First-principles data

DFT-r2SCAN run on Li3SrMnN3 (space group R-3) finished: volume = 11.6 Å³ per atom [lab value: volume = 11.82 Å³/atom (diffraction)]
DFT-r2SCAN run on Ba4LuAu7F32 (space group P1, #1) finished: volume = 16.6 Å³ per atom
r2SCAN+rVV10 run on Na2ZnI4 (space group Pnma, #62) finished: volume = 36.2 Å³ per atom
DFT-r2SCAN run on Al3BC3 (space group P63/mmc, #194) finished: volume = 11.3 Å³ per atom
r2SCAN+rVV10 run on Mg2In6Sn (space group C2/m, #12) finished: volume = 24.4 Å³ per atom
DFT-r2SCAN run on CaSO4 (space group Cmcm, #63) finished: volume = 13.8 Å³ per atom [lab value: volume = 12.76 Å³/atom (diffraction)]
r2SCAN+rVV10 run on CrIrSb4C6O6F26 (space group P1, #1) finished: volume = 14.9 Å³ per atom
DFT-HSE06 run on SrGeTeO6 (space group P312, #149) finished: volume = 13.5 Å³ per atom [lab value: volume = 13.34 Å³/atom (diffraction)]
DFT-r2SCAN run on Al32SbN31 (space group P-43m, #215) finished: volume = 10.8 Å³ per atom
DFT-r2SCAN run on orthorhombic NaTaO3 (space group Pnma, #62), NM calculation finished: volume = 11.7 Å³ per atom [lab value: NaTaO3 (Pnma): volume = 11.74 Å³/atom (diffraction)]
r2SCAN+rVV10 run on gamma-MoC (space group P-6m2, #187) finished: volume = 10.3 Å³ per atom
DFT-r2SCAN run on SnO(SO4) (space group C2/c, #15) finished: volume = 13.2 Å³ per atom
DFT-r2SCAN run on YAu3Zn2 (space group P63/mmc, #194) finished: volume = 18.5 Å³ per atom
HSE06+D3 run on HgCd2S3 (space group Cc, #9) finished: volume = 24.6 Å³ per atom
r2SCAN+rVV10 run on Ruddlesden–Popper Sr3Ti2O7 finished: volume = 12.8 Å³ per atom [lab value: volume = 12.92 Å³/atom (diffraction)]
DFT-r2SCAN run on U2Co3Al (space group P63/mmc, #194) finished: volume = 14.6 Å³ per atom
DFT-PBEsol run on Ag2GeSeS2 (space group Cmc21, #36) finished: volume = 22.7 Å³ per atom
DFT-HSE06 run on CaTa2O4 (space group Pbcm, #57) finished: volume = 12.5 Å³ per atom
r2SCANh run on AgMg15S16 (space group I4/mmm, #139) finished: volume = 17.8 Å³ per atom
r2SCAN+rVV10 run on Cu2CdSnTe3S (space group Cm, #8) finished: volume = 27.3 Å³ per atom
r2SCAN+U run on Ca8La8Fe8Sn7SbO48 (space group P1) finished: volume = 12.5 Å³ per atom
DFT-r2SCAN run on umangite (Cu3Se2) finished: volume = 17.3 Å³ per atom [lab value: volume = 17.56 Å³/atom (diffraction)]
r2SCAN+rVV10 run on C5H9ON (space group P21/c, #14) finished: volume = 7.6 Å³ per atom
DFT-r2SCAN run on TmPt5 (space group Cmmm, #65) finished: volume = 16.3 Å³ per atom